Simulation summary

Measurements on unstrained Mg3Nb6O11 (P-3m1) find a = 6.042, c = 7.468 Å (diffraction). trigonal magnesium niobium oxide (Mg3Nb6O11) (space group #164) (-0.75% biaxial strain in the (10-10) plane) was studied in HSE06, where its lattice constant c equals 7.385 Å, its density equals 5.783 g/cm³, its mean distance to the nearest neighbour equals 2.028 Å, its shortest distance from Mg to its first shell of neighbours equals 1.960 Å, its longest distance from Mg to its first shell of neighbours equals 2.075 Å and its strain normal to the (10-10) plane equals 0.569 %.
Within PBEsol+DMFT, hexagonal hafnium niobium germanide (HfNbGe2) (space group #187) (at 5 GPa) is found to have a largest lasting moment of a d shell in the paramagnet of 0.132 μB, a largest instantaneous moment of a d shell of 1.746 μB and a mass enhancement of the quasiparticles of 1.078.